Simulation summary

Experimentally, unstrained Ag2S (P21/c) has a volume of 18.95 Å³/atom (diffraction). Within PET-MAD-S 1.6 (machine-learned potential), Ag2S (silver sulphide) (space group Cmcm) (-0.8% equibiaxial strain in (001)) is found to have a V/N of 20.2 Å^3/atom.

Within MACE-MPA-0 (machine-learned potential), SnHgS2 (space group P4/mmm) is found to have a V/N of 23.3 Å^3/atom.

Within rVV10, Nb2Sn2S6TeSe (space group P3m1) is found to have a V/N of 23.4 Å^3/atom.

wurtzite SiGe (space group P63mc) was studied in LDA, where its V/N equals 20.9 Å^3/atom.

Within GGA-PBE, Ti2N2O (space group Cmc21) (+2% uniaxial strain along [100]) is found to have a V/N of 16.8 Å^3/atom.

Ir3Co7 (space group P3m1) (-0.5% biaxial strain in the (0001) plane) was studied in PET-OMat-S (machine-learned potential), where its V/N equals 12.2 Å^3/atom.

Cs2PdCl6 (cesium hexachloropalladate(IV)) (space group Fm-3m) was studied in LDA, where its V/N equals 26.4 Å^3/atom.

Experimentally, unstrained TaC (Fm-3m) has a volume of 11.04 Å³/atom (diffraction). Within revPBE, B1 tantalum carbide (under uniaxial strain of +1.5% in the [001] direction) is found to have a V/N of 11.5 Å^3/atom.

Gd3Pt2Ga9 (space group Immm) was studied in PBE+U, where its V/N equals 19.1 Å^3/atom.

Zn4GeSiO8 (space group I-4) was studied in MACE-MPA-0 (machine-learned potential), where its V/N equals 12.2 Å^3/atom.

Within PET-OMAD-S (machine-learned potential), CdAgPO4 (space group Cmcm) (-1% equibiaxial strain in (001)) is found to have a V/N of 12.3 Å^3/atom.

AuScSe2 (space group P3m1) (+2.4% biaxial strain in the (11-20) plane) was studied in GGA-PBE (remark: doubtful: it relaxed to a cell whose proportions differ from the given one's by over 8%), where its V/N equals 29.0 Å^3/atom.

Within PET-MAD-S 1.6 (machine-learned potential), MgZnSe2 (space group P3m1) (-0.8% equibiaxial strain in (0001)) is found to have a V/N of 24.3 Å^3/atom.

In the lab, unstrained ZrCo6Ge6 (P6/mmm) shows a volume of 13.32 Å³/atom (diffraction). Within WC, ZrCo6Ge6 (space group P6/mmm) (+0.8% equibiaxial strain in (11-20)) is found to have a V/N of 13.1 Å^3/atom.

Measurements on unstrained SiO2 (P3121) find a volume of 12.62 Å³/atom (diffraction). Within GGA-PBEsol, low quartz (silica) (+1% equibiaxial strain in (0001)) is found to have a V/N of 13.1 Å^3/atom.

As measured, unstrained CuInO2 (R-3m) has a volume of 13.60 Å³/atom (diffraction). 2H-copper indium oxide (space group P63/mmc) (-3% equibiaxial strain in (0001)) was studied in PBE+D3(BJ), where its V/N equals 13.5 Å^3/atom.

Within GGA-PBEsol, MoCrSb4 (space group P2/m) (-0.5% equibiaxial strain in (001)) is found to have a V/N of 22.3 Å^3/atom.

NaMn2InTe4 (space group I-42m) was studied in GGA-PBE, where its V/N equals 34.4 Å^3/atom.

Within r²SCAN, In2PAs (space group R3m) is found to have a V/N of 27.0 Å^3/atom.

Within PBE+D3(BJ), Ga2TeSe (space group P3m1) (ordered P3m1 structure with 33% unlike-atom pairs) is found to have a V/N of 27.2 Å^3/atom.

Within GGA-PBE, LiPtIn2 (space group Fm-3m) is found to have a V/N of 18.0 Å^3/atom.

Within GGA-PBEsol, ZrNbO4 (space group P21/m) is found to have a V/N of 10.7 Å^3/atom.

Within GGA-PBE, Sb2AlP3 (space group P-3m1) is found to have a V/N of 20.3 Å^3/atom.

Experimentally, unstrained ZnO (P63mc) has a volume of 11.90 Å³/atom (293 K, diffraction). ZnO (zinc oxide) (under uniaxial strain of +1% in the [11-20] direction) was studied in Tersoff (force field), where its V/N equals 11.8 Å^3/atom.